DFT results

We ran DFT (LDA) on silver antimonide (Ag3Sb) [P-3m1] (remark: doubtful) and found that its avg. Fermi velocity v_F is 11.46 10⁵ m/s.
When L11 PtCu [R-3m] is calculated with DFT-PBE, the avg. Fermi velocity v_F is 7.620 10⁵ m/s, the orientationally averaged unscreened plasma frequency is 7.089 eV, the intraband plasma frequency ω_p (E ∥ ab) is 7.938 eV, the Drude plasma energy ħω_p along the c axis is 4.973 eV, the product of resistivity and electron mean free path, averaged over directions is 8.044 10⁻¹⁶ Ω m² and the (ρλ)_ab is 6.545 10⁻¹⁶ Ω m².
We ran DFT-r2SCAN on AuCu3-type ScGa3 (biaxially strained by -1.5% in the (111) plane) (remark: doubtful) and found that its avg. Fermi velocity v_F is 6.321 10⁵ m/s.
We ran DFT-PBE on intermetallic ZrAl2 [P6/mmm] and found that its avg. Fermi velocity v_F is 6.180 10⁵ m/s.
When ordered W0.5Mo0.5 [P4/nmm] is calculated with MS2 (remark: doubtful), the avg. Fermi velocity v_F is 5.171 10⁵ m/s.
We ran DFT-r2SCAN on tantalum silicide (TaSi) [Pm-3m] (remark: doubtful) and found that its avg. Fermi velocity v_F is 5.095 10⁵ m/s.
We ran DFT-PBEsol on intermetallic Pd3Ti [Pm-3m] (same cell size and shape as Pd3Sn) and found that its avg. Fermi velocity v_F is 2.258 10⁵ m/s.
When intermetallic ScIn3 [Pm-3m] (same cell size and shape as LaIn3) is calculated with r²SCAN+rVV10, the avg. Fermi velocity v_F is 6.343 10⁵ m/s.
We ran DFT-r2SCAN on intermetallic CuPd [Pm-3m] (same cell size and shape as BePd) and found that its avg. Fermi velocity v_F is 4.539 10⁵ m/s, its orientationally averaged unscreened plasma frequency is 6.976 eV and its product of resistivity and electron mean free path, averaged over directions is 7.704 10⁻¹⁶ Ω m².
We ran PW91 on intermetallic IrSn2 [Fm-3m] (remark: doubtful) and found that its avg. Fermi velocity v_F is 7.186 10⁵ m/s.
When TaGa3 [I4/mmm] (+1.2% biaxial strain in the (001) plane) is calculated with DFT-r2SCAN (remark: doubtful), the avg. Fermi velocity v_F is 3.746 10⁵ m/s, the orientationally averaged unscreened plasma frequency is 2.383 eV, the intraband plasma frequency ω_p (E ∥ ab) is 2.418 eV, the Drude plasma energy ħω_p along the c axis is 2.312 eV, the product of resistivity and electron mean free path, averaged over directions is 45.46 10⁻¹⁶ Ω m² and the (ρλ)_ab is 49.91 10⁻¹⁶ Ω m².
We ran optB88-vdW on hexagonal close-packed La and found that its avg. Fermi velocity v_F is 3.584 10⁵ m/s.
As measured, Ag3In (alloy, P63/mmc) has a Young's modulus of 82.3 GPa (303 K, nanoindentation). We ran DFT-PBEsol on alpha′-Ag3In and found that its avg. Fermi velocity v_F is 12.21 10⁵ m/s, its modulus of rigidity (Hill average) is 26.93 GPa, its Hill Young's modulus E_H is 74.35 GPa, its elastic stiffness constant C11 is 119.5 GPa, its elastic stiffness constant C12 is 95.50 GPa and its elastic stiffness constant C44 is 45.88 GPa.
When CsCl-type MgPd is calculated with optB88-vdW (remark: doubtful), the avg. Fermi velocity v_F is 6.365 10⁵ m/s.
We ran DFT-r2SCAN on D022 VAl3 [I4/mmm] (-0.8% uniaxial strain along [110]) and found that its avg. Fermi velocity v_F is 2.260 10⁵ m/s, its E_strained − E_unstrained is 0.918 meV atom⁻¹ and its uniaxial stress (tension positive) is -2.588 GPa.
When InAlNSb [R3m] is calculated with DFT-PBE (remark: doubtful), the avg. Fermi velocity v_F is 4.293 10⁵ m/s.
When B2 ScRu [Pm-3m] is calculated with DFT-r2SCAN (remark: doubtful), the avg. Fermi velocity v_F is 5.724 10⁵ m/s.
When AuCu3-type YIn3 [Pm-3m] is calculated with DFT-PBEsol (remark: doubtful), the avg. Fermi velocity v_F is 6.420 10⁵ m/s.
We ran DFT-PBE on hexagonal close-packed Zn (under 12 GPa pressure) (remark: doubtful) and found that its avg. Fermi velocity v_F is 14.04 10⁵ m/s.
We ran DFT-PBE on L12 Ni3Ge [Pm-3m] (at 12 GPa) and found that its avg. Fermi velocity v_F is 1.661 10⁵ m/s.
We ran WC on cadmium tin selenide (CdSnSe2) [P-4m2] (same cell size and shape as CdZnSe2) and found that its avg. Fermi velocity v_F is 3.748 10⁵ m/s.
When niobium carbide (NbC) [P63/mmc] is calculated with WC (remark: doubtful), the avg. Fermi velocity v_F is 4.271 10⁵ m/s.
We ran TPSS on CaSn [Cmcm] (remark: doubtful) and found that its avg. Fermi velocity v_F is 3.880 10⁵ m/s.
When B2 CoAl (uniaxially strained by +2% along [001]) is calculated with DFT-r2SCAN (remark: doubtful), the avg. Fermi velocity v_F is 2.848 10⁵ m/s.